Computed values

Task: estimate the DFT (PBEsol) result for CrWB2 in Amm2 (+1.2% isotropic strain within the (100) plane).
Answer: computed band gap 0.00 eV

Q: What does PET-OMat-S (machine-learned potential) give for β-HgS in F-43m (remark: without LO-TO splitting)?
A: The top optical phonon is 154 cm-1.
Experiment gives HgS (F-43m) a highest zone-centre phonon of 177 cm⁻¹ (film, optical spectra).

Task: estimate the revPBE+U result for CaCr2O4 in Fd-3m (ferromagnetic).
Answer: net moment 0.86 μB/atom

Q: What does PET-OMAD-S (machine-learned potential) give for LaBi in Fm-3m (remark: without LO-TO splitting)?
A: The top optical phonon is 94 cm-1.

Task: estimate the DFT (PBE) result for chalcopyrite MgSiSb2.
Answer: energy relative to the Pna21 structure -5.62 meV/atom

Q: What does DFT (PBE) give for α-Ti in P63/mmc (uniaxial [1-100] strain of +1.5%, laterally clamped)?
A: The density of states within about 0.2 eV of the Fermi level is 1.109 states/eV per atom, the energy relative to the unstrained cell is 2.077 meV/atom and the uniaxial stress, positive in tension is 2.478 GPa.

Task: estimate the DFT (PBEsol) result for In2AlGaO6 in Cm.
Answer: computed smallest direct gap 1.393 eV

Q: What does SevenNet-0 (machine-learned potential) give for Nd2CuO4 in I4/mmm?
A: The volume is 13.9 Å³/atom.
In experiments on Nd2CuO4 (I4/mmm), the volume is 13.53 Å³/atom (diffraction).

Q: What does PW91 give for V3Cu3Sn2 in P-6m2 (lattice parameters set to Mn3Cu3Sn2 values)?
A: The density of states at the Fermi level is 0.787 states/eV per atom.

Q: What does DFT-LDA give for SnSi5Ge6 in Pm (remark: doubtful: it includes the strain energy of another functional's geometry)?
A: The energy of formation is 0.06 eV/atom.

Q: What does DFT (PBE) give for cubic CoSe2 in Pa-3 (-1% uniaxial strain along [111])?
A: The density of states within about 0.4 eV of the Fermi level is 0.717 states/eV per atom, the energy relative to the unstrained cell is 0.761 meV/atom and the uniaxial stress, positive in tension is -1.512 GPa.

Q: What does DFT-LDA give for KScO2 in R-3m (+3% [1-100] uniaxial strain)?
A: The energy relative to the unstrained cell is 7.771 meV/atom and the uniaxial stress, positive in tension is 6.324 GPa.

Task: estimate the LAK result for HfVTi2O8 in Cmm2 (-1% isotropic strain within the (100) plane).
Answer: largest spin moment on one atom 0.961 μB

Q: What does PBE+D3 give for GaAlO3 in R3 (remark: doubtful)?
A: The hole mass (harmonic mean over directions) is 1.808 m_e.

Task: estimate the PET-OMAD-S (machine-learned potential) result for wurtzite InN (+1.5% biaxial strain in (0001), no Poisson relaxation) (remark: without LO-TO splitting).
Answer: top optical phonon 533 cm-1
In experiments on InN (F-43m), the highest zone-centre phonon is 457 cm⁻¹ (film, Raman scattering).

Task: estimate the DFT (r2SCAN) result for Ge8SSe5Te2 in Pm.
Answer: hole mass (harmonic mean over directions) 0.370 m_e

Task: estimate the GW (G0W0 from PBE) result for Ca3P2 in P-3m1 (uniaxial [11-20] strain of +2%, laterally clamped).
Answer: computed band gap 1.89 eV

Task: estimate the DFT-LDA result for LiLaVAs2 in Pmmm (without spin polarization).
Answer: volume 18.2 Å³/atom

Task: estimate the MACE-MPA-0 (machine-learned potential) result for SnSe2 in P63/mmc (remark: doubtful: it includes the strain energy of another functional's geometry).
Answer: energy relative to the octahedral (1T) structure 223.9 meV/atom

Task: estimate the r²SCAN+rVV10 result for WTi3S3Se5 in Pm (on the lattice of WMo3S3Se5).
Answer: density of states within about 0.4 eV of the Fermi level 0.412 states/eV per atom

Q: What does rev-vdW-DF2 give for CdI2-type FeCl2?
A: The net moment is 1.33 μB/atom.
In experiments on FeCl2 (R-3m), the saturation moment per atom is 1.467 μB (single crystal, in a saturating field, 4.2 K, saturation magnetisation above the metamagnetic transition).

Task: estimate the DFT (r2SCAN) result for ordered Ga0.5Al0.5N in Pmc21 (-3% [010] uniaxial strain).
Answer: mean electron mass 0.26 m_e

Q: What does HSE06@PBE give for Be2ZnF6 in C222?
A: The computed smallest direct gap is 8.438 eV.

Task: estimate the MS2 result for TiHf2SiO8 in Pm (remark: doubtful: it includes the strain energy of another functional's geometry).
Answer: energy of formation -3.07 eV/atom

Q: What does revPBE give for SrAg4Sb2 in R-3m?
A: The volume is 25.0 Å³/atom.
As measured, SrAg4Sb2 (R-3m) has a volume of 23.19 Å³/atom (295 K, diffraction).

Task: estimate the PBE+D3(BJ) result for TiSnNbS6 in P3m1 (+1% uniaxial strain along [11-20]).
Answer: mean transverse strain -0.211 %

Task: estimate the AM05 result for ordered Ge0.5Si0.5O2 in P21 (remark: doubtful).
Answer: hole mass (harmonic mean over directions) 2.529 m_e

Q: What does AM05 give for NaSn3 in Pm-3m (remark: doubtful)?
A: The density of states within about 0.2 eV of the Fermi level is 0.422 states/eV per atom and the mean Fermi velocity is 7.172 10⁵ m/s.

Task: estimate the WC result for cubic CsPbF3 in Pm-3m (-1% biaxial strain in the (001) plane).
Answer: energy relative to the unstrained cell 1.432 meV/atom and mean in-plane stress, positive in tension -1.043 GPa

Task: estimate the GLLB-SC result for a nanosheet of Bi2Te3 (uniaxial strain of +2% parallel to the shortest primitive vector).
Answer: computed band gap 1.70 eV

Q: What does rev-vdW-DF2 give for V2CoNiSi8 in R3m (+2% biaxial strain in (0001), no Poisson relaxation)?
A: The density of states within about 0.4 eV of the Fermi level is 0.484 states/eV per atom, the energy relative to the unstrained cell is 11.79 meV/atom and the mean in-plane stress, positive in tension is 6.236 GPa.

Q: What does vdW-DF give for CdTaO3 in Pm-3m?
A: The Poisson's ratio (Hill average) is 0.355, the longitudinal speed of sound in a polycrystal is 5.604 km/s, the transverse speed of sound in a polycrystal is 2.657 km/s and the elastic Debye temperature is 375.7 K.